DFT results

| Compound | Space group | Case | measured | Theory | Cell volume per atom [Å³/atom] |
|---|---|---|---|---|---|
| monoclinic V2Nb2Ta2AsP5 | Cm | - | - | r²SCAN | 15.3 |
| monoclinic VB4 | C2/m | - | - | GAM | 7.5 |
| tetragonal CdMgRb2As2 | P-4m2 | - | - | LDA | 26.9 |
| monoclinic gallium(III) selenide | Cm | - | Ga2Se3 (Cc): volume 24.56 Å³/atom (diffraction) | HSE | 28.3 |
| MgCdHg3O5 | P1 | - | - | LDA | 15.3 |
| CaSeO4 | I41/amd | - | - | mBEEF | 14.2 |
| rhombohedral Zn3CdSe4 | R3m | under 3 GPa | - | PET-OMAD-S (machine-learned potential) | 22.7 |
| monoclinic copper gallium sulfide | Cc | - | CuGaS2 (I-42d): volume 18.75 Å³/atom (diffraction) | r²SCAN | 18.6 |
| tetragonal GaCaN | P4/nmm | - | volume 16.05 Å³/atom (diffraction) | MACE-MPA-0 (machine-learned potential) | 16.1 |
| Sn2GeSi5 | Cmm2 | - | - | PET-OMAD-S (machine-learned potential) | 23.5 |
| tetragonal Al4Co3Ru | P4/mmm | - | - | mBEEF | 11.7 |
| hexagonal niobium disilicide | - | - | volume 14.60 Å³/atom (diffraction) | HSE | 14.4 |
| orthorhombic TaMg2N3 | Cmc21 | - | - | OFR2 | 13.1 |
| monoclinic In2CdCo6Sc3 | C2/m | - | - | PET-OMat-S (machine-learned potential) | 14.9 |
| CdZn4Te5 | P3m1 | - | - | LDA | 28.5 |
| cubic GaZnIr2 | Fm-3m | - | - | PET-OMat-S (machine-learned potential) | 14.1 |
| orthorhombic AsOF | Pna21 | - | - | r2SCAN+D3(BJ) | 16.7 |
| RhLi2Ga | P4/mmm | - | RhLi2Ga (F-43m): volume 13.72 Å³/atom (diffraction) | r²SCAN | 13.5 |
| tetragonal SnV4Zr4Ge3 | I4mm | - | - | r²SCAN | 17.5 |
| rhombohedral Sn2RbCsO3 | R-3m | under 3 GPa | - | SevenNet-l3i5 (machine-learned potential) | 23.4 |
| orthorhombic Cs2GeP2 | Ibam | - | - | r2SCAN+SOC | 34.7 |
| orthorhombic Li4K2PSb | Pmm2 | - | - | PET-MAD-S 1.6 (machine-learned potential) | 24.2 |
| tetragonal Zr3Te | P4/mmm | - | - | MS0 | 25.1 |
| tetragonal NaMg4SbBi2 | P4/mmm | - | - | r²SCAN | 30.4 |